A neutral native S interstitial in Ba3OS2 (space group P-3m1) (calculated in a cell of 24 atoms) was studied in evGW0@r2SCAN, where its calculated largest E_g near the Fermi energy equals 3.410 eV and its calculated ε(lowest unoccupied) − ε(highest occupied) equals 3.410 eV.
Within DD-RSH-CAM, chalcopyrite AgGaSe2 is found to have a calculated largest E_g near the Fermi energy of 1.852 eV and a calculated ε(lowest unoccupied) − ε(highest occupied) of 1.852 eV. In experiments on it, the band gap is 1.8 eV (chalcopyrite, 298 K, direct).
Within r2SCAN meta-GGA, a neutral Sc-on-In antisite (site 1 of 2) in ScIn2AlN4 (space group P3m1) (calculated in a cell of 32 atoms) is found to have a calculated largest E_g near the Fermi energy of 1.575 eV and a calculated ε(lowest unoccupied) − ε(highest occupied) of 1.575 eV.
As replacing P (site 1 of 8) in ordered In0.625Al0.375P (space group Cm) (1 in every 16 substituted) was studied in DD-r2SCANH, where its calculated largest E_g near the Fermi energy equals 2.100 eV and its calculated ε(lowest unoccupied) − ε(highest occupied) equals 2.100 eV.
Mo replacing Sn in ilmenite-type CaSnO3 (1 in every 6 substituted) was studied in HSE06 hybrid DFT, where its calculated largest E_g near the Fermi energy equals 2.055 eV, its net magnetic moment of the simulation cell (spin only) equals 2 Bohr magnetons and its largest atomic spin magnetic moment equals 1.684 Bohr magnetons. In experiments on undoped CaSnO3 (R-3), the band gap is 4.4 eV (powder, optical absorption).
Zn replacing Cd in ordered Cd0.25Hg0.75Se (space group I-42m) (1 in every 4 substituted) was studied in HSE06 hybrid DFT, where its calculated largest E_g near the Fermi energy equals 0.227 eV and its calculated ε(lowest unoccupied) − ε(highest occupied) equals 0.227 eV.
Within LDA+U, As replacing O in delafossite ScCuO2 (space group R-3m) (As doping level: 12.5%) is found to have a calculated largest E_g near the Fermi energy of 1.534 eV and a calculated ε(lowest unoccupied) − ε(highest occupied) of 0.000 eV. Experiment gives undoped ScCuO2 (3-layer polytype, R-3m) an optical gap of 3.88 eV (powder, UV-vis absorption spectra).
Within HSE06 hybrid DFT, Ge replacing Ga in ordered Ga0.25Al0.75N (space group Cc) (1 in every 4 substituted) is found to have a calculated largest E_g near the Fermi energy of 4.167 eV and a calculated ε(lowest unoccupied) − ε(highest occupied) of 0.000 eV. When Ga0.25Al0.75N (alloy, P63mc) is measured, the band gap is 5.2 eV (film, doped, 295 K, photoluminescence).
Within WC, ordered CdS0.5Se0.5 (space group P3m1) is found to have a calculated largest E_g near the Fermi energy of 0.545 eV and a calculated ε(lowest unoccupied) − ε(highest occupied) of 0.545 eV.
In2GaAl3P6 (space group P3m1) was studied in CAM-B3LYP, where its calculated largest E_g near the Fermi energy equals 4.729 eV and its calculated ε(lowest unoccupied) − ε(highest occupied) equals 4.729 eV.
Within HSE06 hybrid DFT, Al2Ti2GeO9 (space group C2/m) is found to have a calculated largest E_g near the Fermi energy of 3.918 eV and a calculated ε(lowest unoccupied) − ε(highest occupied) of 3.918 eV.
In5AlP3As3 (space group P1) was studied in HSE06 hybrid DFT, where its calculated largest E_g near the Fermi energy equals 1.259 eV and its calculated ε(lowest unoccupied) − ε(highest occupied) equals 1.259 eV.
Within HSEsol+SOC, a neutral Zr-on-Hf antisite (5-fold site) in a sheet of Hf4ZrS8Te2 (calculated in a cell of 30 atoms) is found to have a calculated largest E_g near the Fermi energy of 0.614 eV and a calculated ε(lowest unoccupied) − ε(highest occupied) of 0.614 eV.
LaScGeO5 (space group C2/c) was studied in HSE06 hybrid DFT, where its calculated largest E_g near the Fermi energy equals 5.720 eV and its calculated ε(lowest unoccupied) − ε(highest occupied) equals 5.720 eV.
Cr replacing Mo in a sheet of MoTe2 (1 in every 12 substituted) was studied in HSE12+SOC, where its calculated largest E_g near the Fermi energy equals 1.430 eV and its calculated ε(lowest unoccupied) − ε(highest occupied) equals 1.430 eV.
A neutral Cd-on-Pb antisite (site 3 of 3) in Pb3CdSn2Se6 (space group P1) (calculated in a cell of 24 atoms) was studied in HSE06 hybrid DFT, where its calculated largest E_g near the Fermi energy equals 0.884 eV and its calculated ε(lowest unoccupied) − ε(highest occupied) equals 0.884 eV.
Within sX-LDA, Mn substituting for Cu in delafossite CuInO2 (space group R-3m) (1 in 7) (remark: doubtful: the moment doesn't fit the electron count, so bands are partly filled on this k-mesh) is found to have a calculated largest E_g near the Fermi energy of 1.343 eV, a calculated ε(lowest unoccupied) − ε(highest occupied) of 0.000 eV, a net magnetic moment of the simulation cell (spin only) of 4.55 Bohr magnetons and a largest atomic spin magnetic moment of 4.583 Bohr magnetons.
scheelite-type CaWO4 was studied in HSE06 hybrid DFT, where its calculated largest E_g near the Fermi energy equals 5.710 eV and its calculated ε(lowest unoccupied) − ε(highest occupied) equals 5.710 eV.
Within r2SCAN0, Ca2PtO4 (space group Pbam) is found to have a calculated largest E_g near the Fermi energy of 3.854 eV and a calculated ε(lowest unoccupied) − ε(highest occupied) of 3.854 eV.
Cr replacing Nb in tetragonal KNbO3 (Cr doping level: 25%) was studied in r2SCAN meta-GGA (remark: doubtful), where its calculated largest E_g near the Fermi energy equals 0.637 eV and its calculated ε(lowest unoccupied) − ε(highest occupied) equals 0.637 eV.
A neutral missing Zr atom (next to 5 Se and 1 Te) in a sheet of ordered ZrSe1.5Te0.5 (calculated in a cell of 24 atoms) was studied in HISS+SOC, where its calculated largest E_g near the Fermi energy equals 1.782 eV and its calculated ε(lowest unoccupied) − ε(highest occupied) equals 1.782 eV.
ZnS (space group P3m1) was studied in HISS, where its calculated largest E_g near the Fermi energy equals 3.957 eV and its calculated ε(lowest unoccupied) − ε(highest occupied) equals 3.957 eV. When ZnS (phase not stated) is measured, the band gap is 3.66 eV (300 K).
Within HSE06+D3(BJ), Na replacing Sb (3-fold site) in stibnite Sb2S3 (1 in every 16 substituted) is found to have a calculated largest E_g near the Fermi energy of 1.479 eV and a calculated ε(lowest unoccupied) − ε(highest occupied) of 0.000 eV. In the lab, undoped Sb2S3 (orthorhombic, Pnma) shows a band gap of 1.72 eV (298 K, direct).
A neutral native Na interstitial in NaInSb (space group P1) (calculated in a cell of 36 atoms) was studied in HSE06 hybrid DFT, where its calculated largest E_g near the Fermi energy equals 0.211 eV and its calculated ε(lowest unoccupied) − ε(highest occupied) equals 0.000 eV.
Within DFT (PBEsol), Cd substituting for Y (site 2 of 2) in YInO3 (space group P63cm) (1 in 6) is found to have a calculated largest E_g near the Fermi energy of 1.813 eV and a calculated ε(lowest unoccupied) − ε(highest occupied) of 0.000 eV. In experiments on undoped YInO3 (P63cm), the band gap is 3.8 eV (powder, diffuse reflectance edge).
W replacing Nb in Cu3Nb2O8 (space group P-1) (1 in every 4 substituted) was studied in HISS (remark: not the ground state; doubtful), where its calculated largest E_g near the Fermi energy equals 2.614 eV. In the lab, Cu3Nb2O8 (P-1) shows a band gap of 2.5 eV (film, 145 nm, 295 K, UV-vis absorption edge).
Y2CuS2Te2O14 (space group P-1) was studied in HSE06 hybrid DFT (remark: doubtful), where its calculated largest E_g near the Fermi energy equals 4.122 eV.
Within HSE06 hybrid DFT, ordered Sc0.875Ga0.125N (space group C2/m) is found to have a calculated largest E_g near the Fermi energy of 1.241 eV and a calculated ε(lowest unoccupied) − ε(highest occupied) of 1.241 eV.
Within HSE06 hybrid DFT, Ga replacing Zn (site 1 of 2) in ordered Cd0.4Zn0.6Se (space group I-4m2) (1 in every 9 substituted) is found to have a calculated largest E_g near the Fermi energy of 1.581 eV and a calculated ε(lowest unoccupied) − ε(highest occupied) of 0.000 eV.
Within DFT (PBEsol), N replacing O (5-fold site) in SrTiO3 (space group Imma) (N doping level: 16.7%) is found to have a calculated largest E_g near the Fermi energy of 0.797 eV and a calculated ε(lowest unoccupied) − ε(highest occupied) of 0.000 eV. In experiments on undoped SrTiO3 (cubic perovskite, Pm-3m), the band gap is 3.2 eV.
Neutral O at an interstitial site in Mg2Cd4S3Se3 (space group P3m1) (calculated in a cell of 36 atoms) was studied in r2SCANh, where its calculated largest E_g near the Fermi energy equals 2.068 eV and its calculated ε(lowest unoccupied) − ε(highest occupied) equals 2.068 eV.
Within HSE06 hybrid DFT, P replacing S in Ag2HgSnS2Te2 (space group C2) (1 in every 8 substituted) is found to have a calculated largest E_g near the Fermi energy of 0.270 eV and a calculated ε(lowest unoccupied) − ε(highest occupied) of 0.000 eV.